Calculated properties

Task: estimate the DFT-LDA result for SnGe (P63mc).
Answer: calculated density 5.731 g/cm^3, ⟨d$_{NN}$⟩ 2.618 Å, lattice parameter a 4.269 Å, length of lattice vector c 7.025 Å and d$_{min}$(Sn–any atom) 2.618 Å

Task: estimate the DFT (PBE) result for LiBTe2 (R3m).
Answer: calculated density 4.766 g/cm^3, ⟨d$_{NN}$⟩ 2.338 Å, lattice parameter a 3.905 Å, length of lattice vector c 21.60 Å and avg. 1NN shell distance (Te site) 2.373 Å

Task: estimate the DFT (PBE) result for NbW$_{3}$Si$_{8}$ (C2/m, no. 12).
Answer: calculated density 8.631 g/cm^3, ⟨d$_{NN}$⟩ 2.633 Å, lattice parameter a 8.585 Å, b-axis lattice constant 3.240 Å, length of lattice vector c 12.58 Å and conventional unit cell angle β 107.1 °

Q: What does r2SCAN meta-GGA give for spinel MgCr$_{2}$S$_{4}$?
A: The calculated density is 3.239 g/cm^3, the ⟨d$_{NN}$⟩ is 2.422 Å, the lattice parameter a is 10.17 Å and the avg. NN distance at the Mg site (4 neighbors) is 2.422 Å.
In the lab, it shows a = 10.143 Å (powder).

Q: What does DFT (PBEsol) give for Cd$_{3}$SeTe$_{2}$ (P3m1, no. 156)?
A: The calculated density is 5.778 g/cm^3, the ⟨d$_{NN}$⟩ is 2.723 Å, the lattice parameter a is 4.500 Å, the length of lattice vector c is 11.00 Å and the avg. NN distance at the Cd site (4 neighbors) is 2.756 Å.

Q: What does r2SCAN meta-GGA give for ordered In$_{0.5}$Al$_{0.5}$N (Pna2$_{1}$, no. 33)?
A: The calculated density is 5.539 g/cm^3, the ⟨d$_{NN}$⟩ is 1.954 Å, the lattice parameter a is 5.715 Å, the b-axis lattice constant is 6.647 Å, the length of lattice vector c is 5.361 Å and the d$_{min}$(In–any atom) is 2.152 Å.

Task: estimate the PBE+D3(BJ) result for ordered ZrSe$_{0.5}$Te$_{1.5}$ (P$\bar{3}$m1, no. 164) (P$\bar{3}$m1 ordering, 20% unlike pairs).
Answer: calculated density 6.371 g/cm^3, ⟨d$_{NN}$⟩ 2.834 Å, lattice parameter a 3.819 Å and length of lattice vector c 26.59 Å

Q: What does DFT (PBEsol) give for ErNbMo$_{2}$ (P2/m, no. 10)?
A: The calculated density is 10.69 g/cm^3, the ⟨d$_{NN}$⟩ is 2.751 Å, the lattice parameter a is 2.811 Å, the b-axis lattice constant is 4.480 Å, the length of lattice vector c is 5.638 Å and the conventional unit cell angle β is 98.29 °.

Task: estimate the DFT (PBE) result for AuAsSn2O6 (Pmm2) (remark: doubtful).
Answer: calculated density 7.053 g/cm^3, lattice parameter a 4.061 Å, b-axis lattice constant 8.905 Å and length of lattice vector c 3.941 Å

Q: What does r2SCAN meta-GGA give for Ga$_{4}$In$_{3}$Sb$_{7}$ (R3m, no. 160)?
A: The calculated density is 5.536 g/cm^3, the ⟨d$_{NN}$⟩ is 2.703 Å, the lattice parameter a is 4.468 Å, the length of lattice vector c is 76.79 Å and the avg. NN distance at the In site (4 neighbors) is 2.796 Å.

Task: estimate the rev-vdW-DF2 result for In$_{2}$NP (P$\bar{6}$m2, no. 187).
Answer: calculated density 5.302 g/cm^3, ⟨d$_{NN}$⟩ 2.333 Å, lattice parameter a 4.041 Å, length of lattice vector c 6.083 Å and avg. NN distance at the In site (3 neighbors) 2.333 Å

Q: What does DFT (PBE) give for HfNbGe2O8 (P-4m2)?
A: The calculated density is 6.894 g/cm^3, the ⟨d$_{NN}$⟩ is 1.955 Å, the lattice parameter a is 3.489 Å, the length of lattice vector c is 10.78 Å and the avg. NN distance at the Ge site (4 neighbors) is 1.962 Å.

Task: estimate the DFT (PBEsol) result for ordered Cd$_{0.5}$Zn$_{0.5}$S (P3m1, no. 156).
Answer: calculated density 4.580 g/cm^3, ⟨d$_{NN}$⟩ 2.373 Å, lattice parameter a 3.938 Å, length of lattice vector c 6.532 Å and avg. NN distance at the S site (4 neighbors) 2.427 Å

Q: What does DFT (PBE) give for B2 NiAl (Pm-3m)?
A: The calculated density is 5.873 g/cm^3, the ⟨d$_{NN}$⟩ is 2.506 Å, the lattice parameter a is 2.893 Å and the avg. NN distance at the Al site (8 neighbors) is 2.506 Å.
When it is measured, the density is 5.9 g/cm³ (B2, approximate) and a = 2.89 Å (β, cP2).

Task: estimate the DFT (PBEsol) result for ordered KO$_{3}$I$_{0.5}$Br$_{0.5}$ (Cm, no. 8).
Answer: calculated density 3.751 g/cm^3, lattice parameter a 6.343 Å, b-axis lattice constant 6.047 Å, length of lattice vector c 8.815 Å, conventional unit cell angle β 93.92 ° and avg. NN distance at the K site (12 neighbors) 3.143 Å

Task: estimate the r2SCAN meta-GGA result for CsPbI$_{3}$ (P4/mbm, no. 127).
Answer: calculated density 4.837 g/cm^3, ⟨d$_{NN}$⟩ 3.356 Å, lattice parameter a 8.750 Å, length of lattice vector c 6.464 Å and avg. NN distance at the Pb site (6 neighbors) 3.208 Å
When it is measured, a = 8.827, c = 6.299 Å (β, tetragonal perovskite, high-temperature phase).

Task: estimate the DFT (PBEsol) result for Be$_{3}$CdS$_{3}$Se (R3m, no. 160).
Answer: calculated density 3.825 g/cm^3, ⟨d$_{NN}$⟩ 2.168 Å, lattice parameter a 3.589 Å, length of lattice vector c 36.73 Å and avg. NN distance at the Cd site (4 neighbors) 2.519 Å

Q: What does DFT (PBEsol) give for MgCu$_{4}$O$_{5}$ (I$\bar{4}$m2, no. 119)?
A: The calculated density is 5.311 g/cm^3, the ⟨d$_{NN}$⟩ is 1.932 Å, the lattice parameter a is 3.243 Å, the length of lattice vector c is 21.32 Å and the avg. NN distance at the Cu site (4 neighbors) is 1.935 Å.

Task: estimate the DFT (PBEsol) result for Al$_{2}$Re (P$\bar{3}$m1, no. 164).
Answer: calculated density 9.307 g/cm^3, ⟨d$_{NN}$⟩ 2.632 Å, lattice parameter a 4.306 Å, length of lattice vector c 2.669 Å and avg. NN distance at the Re site (14 neighbors) 2.820 Å

Task: estimate the DFT (PBE) result for B2 LaZn.
Answer: calculated density 6.357 g/cm^3, ⟨d$_{NN}$⟩ 3.260 Å, lattice parameter a 3.765 Å and avg. NN distance at the Zn site (8 neighbors) 3.260 Å
As measured, LaZn (Pm-3m) has a = 3.76 Å (B2).

Task: estimate the rev-vdW-DF2 result for ordered Sc$_{0.5}$Al$_{1.5}$BN$_{3}$ (P3m1, no. 156).
Answer: calculated density 3.327 g/cm^3, ⟨d$_{NN}$⟩ 1.748 Å, lattice parameter a 2.994 Å, length of lattice vector c 14.89 Å and avg. NN distance at the Sc site (3 neighbors) 1.988 Å

Q: What does DFT (PBEsol) give for WOS (Cmmm, no. 65)?
A: The calculated density is 9.096 g/cm^3, the ⟨d$_{NN}$⟩ is 2.118 Å, the lattice parameter a is 6.914 Å, the b-axis lattice constant is 8.405 Å, the length of lattice vector c is 2.914 Å and the avg. 1NN shell distance (W site) is 2.042 Å.

Task: estimate the r2SCAN meta-GGA result for TiMo (R-3m).
Answer: calculated density 7.397 g/cm^3, ⟨d$_{NN}$⟩ 2.679 Å, lattice parameter a 3.031 Å, length of lattice vector c 12.17 Å and d$_{min}$(Mo–any atom) 2.679 Å

Q: What does DFT (PBE) give for PbGeO$_{4}$ (I4$_{1}$md, no. 109)?
A: The calculated density is 7.742 g/cm^3, the ⟨d$_{NN}$⟩ is 1.943 Å, the lattice parameter a is 6.824 Å, the length of lattice vector c is 6.335 Å and the avg. NN distance at the Ge site (4 neighbors) is 1.906 Å.

Task: estimate the DFT (PBEsol) result for K2MoCl6 (Fm-3m).
Answer: calculated density 2.825 g/cm^3, ⟨d$_{NN}$⟩ 2.600 Å, lattice parameter a 9.689 Å and avg. NN distance at the Mo site (6 neighbors) 2.364 Å
In experiments on it, a = 9.85 Å (K2PtCl6 type).

Q: What does DFT (PBE) give for LiAlSn$_{2}$O$_{6}$ (Pmm2, no. 25)?
A: The calculated density is 4.834 g/cm^3, the ⟨d$_{NN}$⟩ is 1.968 Å, the lattice parameter a is 3.324 Å, the b-axis lattice constant is 9.550 Å, the length of lattice vector c is 3.975 Å and the avg. NN distance at the Sn site (5 neighbors) is 2.040 Å.

Q: What does PBE+D3(BJ) give for SnTiS4 (P-3m1)?
A: The calculated density is 3.982 g/cm^3, the ⟨d$_{NN}$⟩ is 2.498 Å, the lattice parameter a is 3.533 Å, the length of lattice vector c is 11.37 Å and the avg. NN distance at the Sn site (6 neighbors) is 2.547 Å.

Task: estimate the DFT (PBEsol) result for MoN (P6$_{3}$mc, no. 186).
Answer: calculated density 7.940 g/cm^3, ⟨d$_{NN}$⟩ 1.967 Å, lattice parameter a 2.927 Å, length of lattice vector c 6.199 Å and d$_{min}$(Mo–any atom) 1.967 Å
As measured, MoN (hexagonal) has a density of 9.18 g/cm³ (theoretical density).

Q: What does DFT (PBEsol) give for 4H-Au?
A: The calculated density is 19.24 g/cm^3, the lattice parameter a is 2.868 Å and the length of lattice vector c is 9.546 Å.
As measured, Au (fcc, Fm-3m) has a density of 19.32 g/cm³ (273 K).

Q: What does PBE+D3(BJ) give for WTaS$_{4}$ (R3m, no. 160)?
A: The calculated density is 7.624 g/cm^3, the ⟨d$_{NN}$⟩ is 2.435 Å, the lattice parameter a is 3.230 Å, the length of lattice vector c is 35.65 Å and the avg. NN distance at the Ta site (6 neighbors) is 2.450 Å.

Q: What does DFT-LDA give for TiOCl$_{2}$ (P4/mmm, no. 123)?
A: The calculated density is 2.725 g/cm^3, the ⟨d$_{NN}$⟩ is 2.097 Å, the lattice parameter a is 4.752 Å, the length of lattice vector c is 3.636 Å and the avg. NN distance at the Cl site (2 neighbors) is 2.376 Å.
When TiOCl2 (cubic) is measured, the density is 2.44 g/cm³ (X-ray diffraction).

Task: estimate the DFT (PBE) result for CsCuCl$_{2}$ (Cmcm, no. 63).
Answer: calculated density 3.892 g/cm^3, ⟨d$_{NN}$⟩ 2.593 Å, lattice parameter a 4.146 Å, b-axis lattice constant 18.33 Å, length of lattice vector c 6.002 Å and avg. NN distance at the Cu site (5 neighbors) 2.644 Å